Computed values

formula & symmetry & system & theory & remark & result & measured \\
\hline
ordered InTa$_{0.5}$Nb$_{0.5}$O$_{4}$ & P2 & -1.2% biaxial strain in the (010) plane & HSE06@PBE & - & calculated smallest direct gap 5.529 eV & - \\
Sn$_{2}$NiF$_{6}$ & P$\bar{3}$ & spins alternating (10-10) planes & B3LYP & - & maximum site-projected spin moment 1.770 μ_B & - \\
Fe2Rh5Ni & I4/mmm & - & MACE-MPA-0 (machine-learned potential) & - & Voigt–Reuss–Hill shear modulus 115.5 GPa; E$_{Hill}$ 295.0 GPa; Poisson's ratio ν$_{H}$ in the Hill approximation 0.277; longitudinal sound speed in the polycrystalline material 5.981 km/s; polycrystalline shear wave velocity 3.320 km/s; Debye temperature from elastic wave velocities 461.5 K & - \\
Ta$_{2}$MoSe$_{4}$Te$_{2}$ & P3m1 & - & LDA & doubtful: it includes the strain energy of another functional's geometry & ΔE$_{f}$ -0.64 eV atom⁻¹ & - \\
Ga$_{2}$SeTe$_{2}$ & R$\bar{3}$m & - & LDA & - & calculated E$_{g}$ 0.00 eV & Ga2SeTe2 (defect zincblende, vacancies without long-range order, F-43m): band gap 1.27 eV (optical transmission and reflectance) \\
hexagonal close-packed Ar & - & - & r2SCAN+D3(BJ) & doubtful & harmonic mean of the directional hole effective masses 3.018 m_e & - \\
RbCuSi2 & P42/mmc & - & r²SCAN & - & calculated E$_{g}$ 0.59 eV & - \\
Ru$_{2}$FeAl & Fm$\bar{3}$m & -0.8% biaxial strain in the (110) plane & HSE06 & not the ground state & magnetization M 0.80 μB per atom & - \\
CuIr$_{7}$ & Fm$\bar{3}$m & -2% biaxial strain in the (001) plane & HSE06 & - & calculated E$_{g}$ 0.00 eV & - \\
BF2 & Fm-3m & - & r²SCAN & doubtful: it includes the strain energy of another functional's geometry & energy relative to the P21/c phase 2437 meV/atom & - \\
Y$_{2}$In$_{4}$O$_{9}$ & Cm & -1% biaxial strain in the (001) plane & HSE06 & - & calculated smallest direct gap 3.225 eV & - \\
C$_{2}$H$_{12}$N$_{12}$O$_{4}$ & C2/c & at 1 GPa & TASK & - & calculated E$_{g}$ 2.35 eV & - \\
F & I4/mmm & - & rVV10 & - & electronic density of states near the Fermi level (within about 0.2 eV) 0.588 states/eV per atom; average v$_{F}$ 6.410 10⁵ m/s & - \\
TaRh$_{5}$ & Cmmm & +1% biaxial strain in the (010) plane, other dimensions held & r²SCAN & - & average nearest-neighbour interatomic distance 2.702 angstrom; shortest center-to-vertex distance in the Rh coordination polyhedron 2.695 angstrom; distance from Rh to its farthest first-shell neighbor 2.801 angstrom & - \\
Zr$_{3}$Ir$_{2}$Cu & Cmmm & -4.5% uniaxial strain along [001], other dimensions held & PET-OMAD-S (machine-learned potential) & - & strain energy 21.85 meV/atom; longitudinal stress in uniaxial tension (+) or compression (−) -8.866 GPa & - \\
CaNiSi$_{2}$ & R$\bar{3}$m & - & PET-OMat-S (machine-learned potential) & - & Voigt–Reuss–Hill shear modulus 38.41 GPa; E$_{Hill}$ 99.36 GPa; energy relative to the Cmcm phase 29.46 meV/atom; Poisson's ratio ν$_{H}$ in the Hill approximation 0.293; longitudinal sound speed in the polycrystalline material 5.994 km/s; polycrystalline shear wave velocity 3.241 km/s & - \\